{"compound": "orthorhombic La2NiCu", "space_group": "Amm2", "method": "DFT (r2SCAN)", "density [g cm⁻³]": 6.900, "mean nearest-neighbour distance [Å]": 2.793, "unit-cell parameter a [Å]": 4.492, "unit-cell parameter b [Å]": 3.867, "lattice constant c [Å]": 11.08, "minimum Ni–neighbor distance d_min [Å]": 2.660}
{"compound": "cubic CuRuFeAl", "space_group": "F-43m", "method": "DFT-PBEsol", "density [g cm⁻³]": 8.273, "mean nearest-neighbour distance [Å]": 2.527, "unit-cell parameter a [Å]": 5.835, "⟨d⟩ from the Cu site to its 8 NNs [Å]": 2.527}
{"compound": "monoclinic W4Pd5Pt3", "space_group": "C2", "method": "DFT (r2SCAN)", "density [g cm⁻³]": 17.07, "mean nearest-neighbour distance [Å]": 2.720, "unit-cell parameter a [Å]": 9.199, "unit-cell parameter b [Å]": 8.253, "lattice constant c [Å]": 4.818, "angle β between the conventional lattice vectors a and c [deg]": 99.75}
{"compound": "tetragonal RbInHf2O6", "space_group": "P4/mmm", "method": "DFT-PBEsol", "density [g cm⁻³]": 7.312, "mean nearest-neighbour distance [Å]": 2.148, "unit-cell parameter a [Å]": 6.060, "lattice constant c [Å]": 4.040, "⟨d⟩ from the In site to its 4 NNs [Å]": 2.082}
{"compound": "tetragonal Pb2OPo", "space_group": "P4/nmm", "method": "DFT (r2SCAN)", "density [g cm⁻³]": 9.448, "mean nearest-neighbour distance [Å]": 2.627, "unit-cell parameter a [Å]": 4.796, "lattice constant c [Å]": 9.769, "average Pb-site bond length (first coordination sphere) [Å]": 2.492}
{"compound": "triclinic C14H26PdO6", "space_group": "P-1", "method": "r²SCAN+rVV10", "density [g cm⁻³]": 1.666, "mean nearest-neighbour distance [Å]": 1.131, "unit-cell parameter a [Å]": 5.251, "unit-cell parameter b [Å]": 9.047, "lattice constant c [Å]": 9.276, "⟨d⟩ from the Pd site to its 6 NNs [Å]": 2.283}
{"compound": "trigonal PtSn4", "space_group": "P3121", "method": "DFT (r2SCAN)", "density [g cm⁻³]": 9.169, "mean nearest-neighbour distance [Å]": 2.820, "unit-cell parameter a [Å]": 6.917, "lattice constant c [Å]": 8.784, "⟨d⟩ from the Pt site to its 8 NNs [Å]": 2.834}
{"compound": "WAl", "space_group": "I41/amd", "method": "DFT (r2SCAN)", "density [g cm⁻³]": 11.49, "mean nearest-neighbour distance [Å]": 2.504, "unit-cell parameter a [Å]": 3.570, "lattice constant c [Å]": 19.13, "⟨d⟩ from the Al site to its 2 NNs [Å]": 2.429}
{"compound": "tetragonal NbRh", "space_group": "P4/mmm", "measured": "a = 2.842, c = 3.809 Å (diffraction)", "method": "DFT-PBEsol", "density [g cm⁻³]": 10.59, "mean nearest-neighbour distance [Å]": 2.770, "unit-cell parameter a [Å]": 2.833, "lattice constant c [Å]": 3.827, "⟨d⟩ from the Nb site to its 12 NNs [Å]": 2.791}
{"compound": "monoclinic Ag3Cd2SbO6", "space_group": "C2/m", "method": "DFT (r2SCAN)", "density [g cm⁻³]": 7.063, "mean nearest-neighbour distance [Å]": 2.072, "unit-cell parameter a [Å]": 5.733, "unit-cell parameter b [Å]": 9.974, "lattice constant c [Å]": 6.622, "angle β between the conventional lattice vectors a and c [deg]": 107.9}
{"compound": "monoclinic Ba2AgAl2O6", "space_group": "C2/m", "method": "DFT (r2SCAN)", "density [g cm⁻³]": 4.727, "mean nearest-neighbour distance [Å]": 1.943, "unit-cell parameter a [Å]": 11.85, "unit-cell parameter b [Å]": 5.719, "lattice constant c [Å]": 6.024, "angle β between the conventional lattice vectors a and c [deg]": 113.6}
{"compound": "rhombohedral Cr3Se4", "space_group": "R-3", "measured": "Cr3Se4 (monoclinic, NiAs-related, C2/m): density = 5.818 g/cm³ (X-ray density, X-ray diffraction)", "method": "DFT (r2SCAN)", "density [g cm⁻³]": 5.902, "mean nearest-neighbour distance [Å]": 2.404, "unit-cell parameter a [Å]": 9.300, "lattice constant c [Å]": 10.63, "⟨d⟩ from the Cr site to its 9 NNs [Å]": 2.465}
{"compound": "hexagonal Hf6RuTeSe", "space_group": "P-6", "method": "DFT (r2SCAN)", "density [g cm⁻³]": 12.68, "mean nearest-neighbour distance [Å]": 2.752, "unit-cell parameter a [Å]": 7.698, "lattice constant c [Å]": 3.518, "average Hf-site bond length (first coordination sphere) [Å]": 3.097}
{"compound": "orthorhombic AlCo", "space_group": "Pnma", "measured": "Co0.4989Al0.4989 (alloy, B2, Pm-3m): density = 6000 kg/m³ (polycrystal)", "method": "DFT-PBEsol", "density [g cm⁻³]": 6.106, "mean nearest-neighbour distance [Å]": 2.429, "unit-cell parameter a [Å]": 4.710, "unit-cell parameter b [Å]": 4.038, "lattice constant c [Å]": 4.914, "⟨d⟩ from the Al site to its 11 NNs [Å]": 2.544}
{"compound": "monoclinic BiNbO4", "space_group": "P2/c", "measured": "BiNbO4 (phase not stated): density = 7.297 g/cm³ (from XRD lattice parameters)", "method": "hybrid DFT (HSE06)", "density [g cm⁻³]": 7.704, "mean nearest-neighbour distance [Å]": 1.987, "unit-cell parameter a [Å]": 5.243, "unit-cell parameter b [Å]": 5.640, "lattice constant c [Å]": 5.365, "angle β between the conventional lattice vectors a and c [deg]": 96.17}
{"compound": "Mg3Y3RhCuZn", "space_group": "P-62c", "method": "DFT (r2SCAN)", "density [g cm⁻³]": 4.932, "mean nearest-neighbour distance [Å]": 2.837, "unit-cell parameter a [Å]": 7.483, "lattice constant c [Å]": 7.936}